First-principles data

1. scheelite-type lead tungstate, on the r2SCAN structure: r2SCAN with independent particles and HSE06's gap, where absorption reaches 1 per μm (remark: by direct transitions alone, 0.12 eV above the indirect gap) calculated optical gap 4.55 eV; vs measured: band gap 3.9 eV (scheelite)
2. strontium selenate (space group P2₁/c), on the r2SCAN structure: G0W0 and the Bethe-Salpeter equation, for the lowest exciton, which may be dark or indirect calculated optical gap 5.93 eV
3. SrBi₂O₆ (space group P3̄1m), on the r2SCAN structure: G0W0 and the Bethe-Salpeter equation, for the lowest exciton, which may be dark or indirect (remark: estimated for the indirect exciton, with the direct one at 2.94 eV) calculated optical gap 2.71 eV; vs measured: optical gap 1.93 eV (diffuse reflectance)
4. tetragonal potassium azide (space group I4/mcm), on the r2SCAN structure: r2SCAN with independent particles and G0W0's gap, where absorption reaches 1 per μm calculated optical gap 8.17 eV
5. chalcopyrite ZnSnP2 (space group I-42d), on the r2SCAN structure: r2SCAN with independent particles and r2SCAN's gap, where absorption reaches 1 per μm calculated optical gap 1.32 eV; vs measured: band gap 1.66 eV (chalcopyrite, at Γ)
6. Pb3(B3O7)(NO3) (space group Pnma), on the r2SCAN structure: r2SCAN with independent particles and HSE06's gap, where absorption reaches 1 per μm calculated optical gap 4.64 eV
7. indium phosphide, on the r2SCAN+rVV10 structure: r2SCAN+rVV10 with independent particles and HSE06's gap, where absorption reaches 1 per μm calculated optical gap 1.46 eV; vs measured: band gap 1.34 eV (298 K)
8. NaSmP2S6 (space group P21/c), on the r2SCAN structure: r2SCAN with independent particles and HSE06's gap, where absorption reaches 1 per μm (remark: by direct transitions alone, 0.12 eV above the indirect gap; 4f levels left out) calculated optical gap 3.91 eV
9. Sr₂Bi₂O₅ (space group Pnma), on the r2SCAN structure: G0W0 and the Bethe-Salpeter equation, for the lowest exciton, which may be dark or indirect calculated optical gap 3.36 eV
10. Hg₃AsS₄Br (space group P6₃mc), on the r2SCAN structure: G0W0 and the Wannier-Mott model, for the lowest exciton, which may be dark or indirect (remark: estimated for the indirect exciton, with the direct one at 2.81 eV, and with the binding by the Wannier–Mott model) calculated optical gap 2.55 eV; vs measured: band gap 2.43 eV (optical absorption)
11. hexagonal yttrium manganite (space group P6₃cm), on the r2SCAN+U structure: r2SCAN+U with independent particles and HSE06's gap, where absorption reaches 1 per μm calculated optical gap 2.59 eV; vs measured: optical gap 1.28 eV (hexagonal, single crystal, 298 K, absorption edge)
12. Sr₂ZnSn₂OS₆ (space group P4̄2₁m), on the r2SCAN structure: r2SCAN with independent particles and HSE06's gap, where absorption reaches 1 per μm calculated optical gap 3.19 eV; vs measured: band gap 3.52 eV
13. K₃B₆O₁₀Br (space group R3m), on the r2SCAN structure: G0W0 and the Bethe-Salpeter equation, for the lowest exciton, which may be dark or indirect calculated optical gap 7.31 eV
14. strontium nitrate (space group Pa3̄), on the r2SCAN structure: r2SCAN with independent particles and r2SCAN's gap, where absorption reaches 1 per μm calculated optical gap 4.40 eV
15. monoclinic zinc diarsenide, on the r2SCAN structure: G0W0 and the Wannier-Mott model, for the lowest exciton, which may be dark or indirect (remark: with the binding by the Wannier–Mott model) calculated optical gap 0.99 eV; vs measured: band gap 1.05 eV (monoclinic, exciton optical spectroscopy)
16. orthorhombic I (space group Cmce), on the r2SCAN+rVV10 structure: G0W0 and the Bethe-Salpeter equation, for the lowest exciton, which may be dark or indirect (remark: estimated for the indirect exciton, with the direct one at 1.89 eV) calculated optical gap 1.63 eV; vs measured: band gap 1.3 eV
17. NaCl-type lithium bromide, on the r2SCAN structure: r2SCAN with independent particles and G0W0's gap, where absorption reaches 1 per μm calculated optical gap 7.77 eV; vs measured: band gap 7.9 eV
18. TlAsSe₂ (space group P2₁/c), on the r2SCAN+rVV10 structure: r2SCAN+rVV10 with independent particles and HSE06's gap, where absorption reaches 1 per μm calculated optical gap 1.58 eV
19. CsGeB₃O₇ (space group Pna2₁), on the r2SCAN structure: r2SCAN with independent particles and HSE06's gap, where absorption reaches 1 per μm calculated optical gap 7.31 eV; vs measured: band gap 5.76 eV
20. spinel CdIn2O4 (space group Fd-3m), on the r2SCAN structure: r2SCAN with independent particles and HSE06's gap, where absorption reaches 1 per μm (remark: by direct transitions alone, 0.41 eV above the indirect gap) calculated optical gap 2.93 eV
21. LaRhO3 (space group Pnma), on the r2SCAN structure: r2SCAN with independent particles and HSE06's gap, where absorption reaches 1 per μm calculated optical gap 2.34 eV; vs measured: band gap 1.35 eV
22. Mn₂ZnAs₂ (space group P3̄m1), on the r2SCAN structure: r2SCAN with independent particles and HSE06's gap, where absorption reaches 1 per μm (remark: by direct transitions alone, 0.18 eV above the indirect gap) calculated optical gap 1.26 eV
23. tetragonal red lead, on the r2SCAN structure: G0W0 and the Wannier-Mott model, for the lowest exciton, which may be dark or indirect (remark: with the binding by the Wannier–Mott model) calculated optical gap 2.36 eV; vs measured: band gap 2.14 eV (red lead)
24. rock-salt AgCl (space group Fm-3m), on the r2SCAN structure: r2SCAN with independent particles and HSE06's gap, where absorption reaches 1 per μm (remark: by direct transitions alone, 2.12 eV above the indirect gap) calculated optical gap 4.53 eV; vs measured: band gap 3.2 eV (298 K)